Calculated properties

[r²SCAN] Mn3Co6Sn2Te (manganese cobalt tin telluride) (Immm): magnetic moment = 1.42 Bohr magnetons per atom
[HSE06] beryllium metaphosphate (P43212): computed direct band gap = 8.03 eV
[r²SCAN+rVV10] TlAgS (thallium silver sulfide) (Cmcm): magnetic moment = 0.00 Bohr magnetons per atom
[r²SCAN+D3] Cs5Sc3Sb2Te10 (C2/m): ΔH_f = -1.13 eV per atom
[r²SCAN] BaB2O3F2 (P31m): computed direct band gap = 7.84 eV
[HSE06] Ac2ThO4Br2 (P-3m1): computed direct band gap = 5.50 eV
[PBE] Zr3Ge2 (zirconium germanide) (P4/mbm): magnetic moment = 0.00 Bohr magnetons per atom
[RPBE against the same mixture] Mg2TiO3(TeO3) (P-3), compare: mixture: RPBE formation energy with respect to the mixture of competing phases = 6 meV/atom
[r²SCAN] CaGdIn2 (P4/mmm): ρ_calc = 6.41 g/cm^3, energy above the convex hull of competing phases = 19 meV/atom, cohesive energy = 3.31 eV per atom, electronic density of states at the Fermi level N(E_F) = 0.54 per eV per atom
[r²SCAN+rVV10] K3Cu8S8 (potassium copper sulfide) (C2/m): magnetic moment = 0.00 Bohr magnetons per atom
[r²SCAN+rVV10] CuZn2GaTe4 (copper zinc gallium telluride) (Pmn21): cell volume per atom = 27.5 Å³ per atom
[r²SCAN] LiTiVO5 (lithium titanium vanadium oxide) (Aem2): computed bandgap = 2.75 eV
[PBE] Th2RuTe (thorium ruthenium telluride) (P63/mmc): ΔH_f = -0.89 eV per atom
[r²SCAN] PdSn4 (Ccce): ΔH_f = -0.15 eV per atom [experiment: formation enthalpy -135 kJ/mol]
[PBE] Ta2AlC MAX phase (P63/mmc): computed bandgap = 0.00 eV [experiment: band gap 0 eV (211 MAX phase, a metal, no gap)]
[PBE] Li-Ni-Ga compound Li3Ni2Ga3 (I-42d): cell volume per atom = 12.9 Å³ per atom
[r²SCAN+U] Pb2Mn2CrO9 (lead manganese chromium oxide) (P-1): ρ_calc = 6.51 g/cm^3, energy above the convex hull of competing phases = -6 meV/atom
[r²SCAN] KVBr2F (Pnma): maximum local moment m_max = 2.14 μ_B, spontaneous magnetization = 0.00 T, FM stabilisation energy against the most favourable competing order = -108 meV per magnetic atom
[r²SCAN] K2AgAu (Cmcm): ΔH_f = -0.18 eV per atom
[r²SCAN+rVV10] AcNbO4 (actinium niobium oxide) (I41/a): ΔH_f = -3.46 eV per atom
[r²SCAN+rVV10] wurtz-stannite Ag2HgGeS4 (Pmn21): ρ_calc = 5.64 g/cm^3, energy above the convex hull of competing phases = -4 meV/atom, cohesive energy = 3.21 eV per atom [experiment: Ag2HgGeS4 (orthorhombic): density 5.629 g/cm³ (X-ray density)]
[r²SCAN] CrVTe4 (P2/m): ρ_calc = 6.53 g/cm^3, energy above the convex hull of competing phases = 25 meV/atom, cohesive energy = 3.31 eV per atom, electronic density of states at the Fermi level N(E_F) = 0.24 per eV per atom
[PBE] Ce-Ir compound CeIr5 (P6/mmm): ρ_calc = 17.26 g/cm^3, energy above the convex hull of competing phases = 62 meV/atom, cohesive energy = 7.18 eV per atom, electronic density of states at the Fermi level N(E_F) = 1.28 per eV per atom
[r²SCAN+rVV10] nitrogen tetroxide (P21/c): computed direct band gap = 3.01 eV
[r²SCAN] K2Au3Si2 (potassium gold silicide) (R-3m): magnetic moment = 0.00 Bohr magnetons per atom
[r²SCAN+D4] NbSiBr7 (P3): ρ_calc = 3.96 g/cm^3, energy above the convex hull of competing phases = 26 meV/atom
[HSE06] BiSb(BO3)2 (P21): ΔH_f = -1.85 eV per atom
[r²SCAN] Ca-Ni compound Ca8Ni (P-6m2): cell volume per atom = 38.8 Å³ per atom
[r²SCAN] Cs3CuBr2F3 (P-1): cell volume per atom = 30.9 Å³ per atom
[PBE] CsAg (Pm-3m): magnetic moment = 0.00 Bohr magnetons per atom
[HSE06] sodium zirconium chloride (Pnnm): computed direct band gap = 4.87 eV
[r²SCAN] ordered Ta0.4Nb0.6As0.4P0.6 (P63/mmc): cell volume per atom = 16.5 Å³ per atom